Task: estimate the r2SCAN+U result for Ca₄MgO₅ (space group R3̄m) (spin polarization neglected).
Answer: formation energy -3.19 eV per atom

Q: What does r2SCAN+rVV10 give for Al₂TeS₅ (space group P1)?
A: The formation energy is -0.73 eV per atom.

Q: What does r2SCAN+U give for Fe₂O₃ (ferric oxide) (space group Imma)?
A: The calculated band-gap energy is 1.77 eV.
When Fe2O3 (hematite (corundum type), R-3c) is measured, the band gap is 2.0 eV (literature experiment).

Q: What does r2SCAN+rVV10 give for wurtzite-derived BeCN₂?
A: The magnetic moment is 0.00 μB per atom.

Q: What does r2SCAN meta-GGA give for ZrMo₂O₆ (space group Pnnm)?
A: The formation energy is -2.56 eV per atom.

Task: estimate the r2SCAN meta-GGA result for Y3MgSn2 (space group Pnma).
Answer: formation energy -0.66 eV per atom

Q: What does r2SCAN meta-GGA give for W2SiO6 (space group P1) (no spin)?
A: The volume is 11.8 A^3/atom.

Task: estimate the r2SCAN meta-GGA result for Sr₂YSnN₃ (space group I4̄2m).
Answer: formation energy -0.94 eV per atom